DFT results

| crystal | space group | functional | theoretical VBM–CBM gap [eV] | measured |
|---|---|---|---|---|
| HfCrC | P4/nmm, #129 | r2SCAN | 0.00 | - |
| SnBr2 | Fm-3m | vdW-DF-cx | 2.07 | SnBr2 (Pnma): band gap = 3.4 eV (powder, 300 K, diffuse reflectance) |
| Li₂NiW₂O₈ | P-1, #2 | PBE | 1.41 | - |
| BaMn₂(PO₄)₂ | P1, #1 | r2SCAN | 2.98 | - |
| Mg₃ZnO₃F₂ | P3m1, #156 | HSE06 | 5.40 | - |
| Ca₃Au₄ | R-3, #148 | r2SCAN | 0.00 | - |
| BaBe₂As₂ | I4/mmm, #139 | HSE06 | 0.69 | - |
| CaTe | Pm-3m | HSE06 | 0.37 | CaTe (Fm-3m): optical gap = 4.1 eV |